Computed values

As measured, unstrained MnAu2 (tetragonal, I4/mmm) has a saturation moment per atom of 1.13 μB (in a saturating field, field-induced ferromagnetic state, fields up to 300 kOe, pulsed-field magnetization). PBE predicts that tetragonal MnAu2 (I4/mmm) (in the BeAu2 lattice) has a net magnetic moment of 1.28 μB/atom.

In the lab, unstrained Fe3O4 (spinel, Fd-3m) shows a saturation moment per atom of 0.6 μB (from saturation magnetisation). PBE gives cubic iron(II,III) oxide ((001) in-plane biaxial strain of -1.2%) (remark: not the ground state) a net magnetic moment of 1.90 μB/atom.

In experiments on FeCo2Ge (Fm-3m), the saturation moment per atom is 1.427 μB (polycrystal, 1.8 K, VSM). PBEsol predicts that Heusler FeCo2Ge has a net magnetic moment of 1.36 μB/atom.

r2SCAN predicts that hexagonal PbTiN2 (P-6m2) has a net magnetic moment of 0.30 μB/atom.

PBE predicts that ilmenite-type cobalt metastannate (in the MnSnO3 lattice) has a net magnetic moment of 0.00 μB/atom.

r2SCAN+rVV10 predicts that trigonal VReS3Se (P3m1) has a net magnetic moment of 0.20 μB/atom.

HSE06 predicts that WVS2Se2 (P3m1) (on the lattice of WMoS2Se2) has a net magnetic moment of 0.17 μB/atom.

r2SCAN predicts that tetragonal Mn4Co4CN (P4/mmm) has a net magnetic moment of 2.06 μB/atom.

PBEsol gives orthorhombic Fe3CoPt3Ni5 (Pmmm) (strained +1.5% in shear between [001] and [100]) a net magnetic moment of 1.25 μB/atom.

PBE predicts that rhombohedral Cr4Co8Ga3Al (R-3m) has a net magnetic moment of 0.75 μB/atom.

PBEsol predicts that trigonal Mn2SSe (P3m1) has a net magnetic moment of 2.46 μB/atom.

PBEsol predicts that orthorhombic Mn2FeNi9 (Cmmm) ((001) in-plane biaxial strain of -2%) has a net magnetic moment of 1.20 μB/atom.

PBE predicts that tetragonal CuMn7C2 (P4/mmm) (remark: doubtful) has a net magnetic moment of 0.51 μB/atom.

HSE06 predicts that hexagonal Fe2SbTe (P-6m2) (uniaxial [0001] strain of -1.6%) has a net magnetic moment of 1.13 μB/atom.

PBE predicts that HfTiNbVN4 (P2/m) has a net magnetic moment of 0.12 μB/atom.

PBEsol predicts that rhombohedral MnFeTi2O6 (R3) (at a pressure of 1.5 GPa) has a net magnetic moment of 0.10 μB/atom.

revPBE predicts that trigonal NiRhCo2 (P3m1) (in the RuRhCo2 lattice) has a net magnetic moment of 1.19 μB/atom.

PBEsol gives BaCaV2O6 (P-6m2) a net magnetic moment of 0.05 μB/atom.

PBEsol0 predicts that orthorhombic copper cobalt tin sulfide (Cu2CoSnS4) (Fmm2) has a net magnetic moment of 0.00 μB/atom.

LDA predicts that orthorhombic MnFePtNi5 (Amm2) has a net magnetic moment of 1.18 μB/atom.

PBE predicts that Sr2RuNbO6 (I4/m) (+1.5% biaxial strain in the (001) plane, other dimensions held) has a net magnetic moment of 0.08 μB/atom.

PBEsol gives FeTe (Fm-3m) (remark: not the ground state) a net magnetic moment of 1.27 μB/atom.

LDA (VWN) gives FePtPdNi (Pmmm) (at 16 GPa) a net magnetic moment of 1.10 μB/atom.

LDA (VWN) predicts that Eu2CdZn (P4/mmm) (at 2 GPa) has a net magnetic moment of 3.49 μB/atom.